Computed values

The V(Te)⁰ defect (next to 2 Cd and 2 Zn) in ZnCd3S3Te (P1) (32-atom cell) was studied in HISS, where its calculated widest gap near the Fermi level equals 2.144 eV and its calculated gap between filled and empty levels equals 2.144 eV.
TlMgO6I (P312) was studied in B3LYP, where its calculated widest gap near the Fermi level equals 2.242 eV and its calculated gap between filled and empty levels equals 2.242 eV.
Within TASK, the In(Zn) defect (site 2 of 4) in mercury zinc telluride (Hg3Zn4Te7) (P1) (1 in 8) is found to have a calculated widest gap near the Fermi level of 0.794 eV and a calculated gap between filled and empty levels of 0.000 eV.
When undoped LaVO4 (monoclinic monazite, P21/c) is measured, the band gap is 3.5 eV (powder). The Ga(V) defect in t-lanthanum vanadate (1 in 6) was studied in r²SCAN+rVV10, where its calculated widest gap near the Fermi level equals 3.137 eV and its calculated gap between filled and empty levels equals 0.000 eV.
Within r²SCAN, Cd2OS (I-42d) is found to have a calculated widest gap near the Fermi level of 0.640 eV and a calculated gap between filled and empty levels of 0.640 eV.
When undoped MgGeO3 (Pbca) is measured, the optical gap is 5.68 eV (polycrystal, 295 K, diffuse reflectance). The Sr(Mg) defect in post-perovskite magnesium metagermanate (Cmcm) (1 in 6) was studied in HSE06, where its calculated widest gap near the Fermi level equals 4.481 eV and its calculated gap between filled and empty levels equals 4.481 eV.
TiSe2O6 (R3) was studied in HSE06+D3(BJ), where its calculated widest gap near the Fermi level equals 3.823 eV and its calculated gap between filled and empty levels equals 3.823 eV.
The H(i)⁰ defect in MgBa2SeO6 (Fm-3m) (40-atom cell) was studied in HSE06, where its calculated widest gap near the Fermi level equals 1.378 eV, its calculated gap between filled and empty levels equals 0.875 eV, its net spin moment of the cell equals 1 μB and its largest spin moment on one atom equals 0.176 μB.
P substituting for Te in CaGeTe2 (R-3m) (1 in 14) was studied in TASK, where its calculated widest gap near the Fermi level equals 2.041 eV and its calculated gap between filled and empty levels equals 0.000 eV.
The B(i)⁰ defect in PbBAsO5 (P31) (24-atom cell) was studied in r²SCAN, where its calculated widest gap near the Fermi level equals 1.337 eV and its calculated gap between filled and empty levels equals 0.885 eV.
The N(O) defect in RuSrTeO6 (P312) (1 in 18) was studied in PBE0, where its calculated widest gap near the Fermi level equals 2.510 eV, its calculated gap between filled and empty levels equals 2.510 eV, its net spin moment of the cell equals 5 μB and its largest spin moment on one atom equals 1.333 μB.
The S(O) defect (next to 2 Cu) in yttrium copper oxide (YCuO3) (Pbcm) (1 in 24) was studied in DD-PBE0, where its calculated widest gap near the Fermi level equals 2.206 eV and its calculated gap between filled and empty levels equals 2.206 eV.